| compound | space group | case | functional | remark | calculated electronic band gap [eV] | lab value |
|---|---|---|---|---|---|---|
| SrLiNaBr4 | Cm, #8 | under 1 GPa pressure | DFT-r2SCAN | - | 5.07 | - |
| SrAl$_2$S$_4$ | No. 97 | - | DFT-PBEsol | - | 3.70 | - |
| 4H-SnS2 | P63mc | - | DD-RSH-CAM | - | 2.40 | band gap = 2.22 eV (4-layer polytype, optical absorption) |
| AgAlF$_6$ | No. 148 | - | PBEsol+SOC | doubtful: a missing or small moment may come from starting with too little spin, or none | 0.00 | - |
| Mg$_2$ZnO$_3$ | No. 139 | ε_[110] = -1.2%, uniaxial | AM05 | - | 2.41 | - |
| SnPt$_2$S$_4$Se$_2$ | No. 156 | uniaxial [1$\bar{1}$00] strain of +3%, laterally clamped | HSE06+D3(BJ) | - | 0.67 | - |
| KLiHgTe$_2$ | No. 119 | - | N12-SX | - | 1.36 | - |
| W$_2$IrPt | No. 139 | - | WC | - | 0.00 | - |
| WRu$_5$N$_3$ | No. 156 | - | r2SCAN+SOC | - | 0.00 | - |
| Cu6Al2B | Fm-3m | - | TM | - | 0.00 | - |
| Zr$_2$N$_2$O | No. 139 | - | HISS | - | 3.32 | - |
| BaNiPF | No. 129 | - | r2SCAN+rVV10 | - | 0.00 | - |
| kiddcreekite (Cu$_6$SnWS$_8$) | - | - | B3LYP+SOC | - | 1.87 | - |
| Au$_5$In | No. 187 | - | r2SCAN+SOC | - | 0.00 | - |
| ZrCoZnIn | No. 216 | - | DFT-HSE06 | - | 0.17 | - |
| Sn5S2Se2Te | R3m | - | BLYP | - | 0.31 | - |
| LaYO3 | P21/m | - | DFT-HSE06 | - | 4.21 | - |
| 3R beta-CuCNS | R3m | - | GW (G0W0 from HSE06) | - | 3.73 | band gap = 3.6 eV (beta, hexagonal (rhombohedral), powder, UV-visible absorption) |
| BaSrCaFeO$_5$ | No. 44 | P = 8 GPa | DFT-HSE06 | doubtful: the cell isn't fully relaxed | 0.00 | - |
| YSc$_2$AlN$_4$ | No. 65 | - | DFT-PBEsol | doubtful: the gap is so narrow that the bands may be crossed or inverted | 0.10 | - |
| PbGe5 | Cm | - | DFT-HSE06 | - | 0.00 | - |
| ordered Sn$_{0.25}$Ge$_{0.75}$Se$_{0.75}$Te$_{0.25}$ | No. 6 | -2.4% biaxial strain parallel to (001), zero out-of-plane strain | r2SCAN+rVV10 | - | 0.28 | - |
| Zr6GaZn | P-6m2 | - | DFT-PBEsol | - | 0.00 | - |
| Mg3PCl3 | Pm-3m | - | SCAN0 | - | 4.34 | - |
| RhPt3 | I4/mmm | - | HSE12s | - | 0.00 | - |
| stannite-type Cu2CoSiS4 | - | - | DFT-r2SCAN | not the ground state | 0.27 | - |
| TiCu$_3$ | No. 194 | - | DFT-r2SCAN | - | 0.00 | - |
| ordered Mg$_{0.25}$Zn$_{0.75}$Se$_{0.5}$Te$_{0.5}$ | No. 156 | P = 8 GPa | DFT-HSE06 | - | 1.99 | - |
| Ir$_2$PdAl$_3$ | No. 123 | - | DFT-HSE06 | - | 0.00 | - |
| NaPt$_2$S$_3$ | No. 166 | - | DFT-r2SCAN | - | 1.24 | - |
| gamma-Ge$_3$N$_4$ | No. 227 | ε_[001] = -2%, uniaxial | evGW0@PBEsol | - | 3.10 | - |
| ZnCo$_2$In | No. 123 | - | HSEsol | - | 0.00 | - |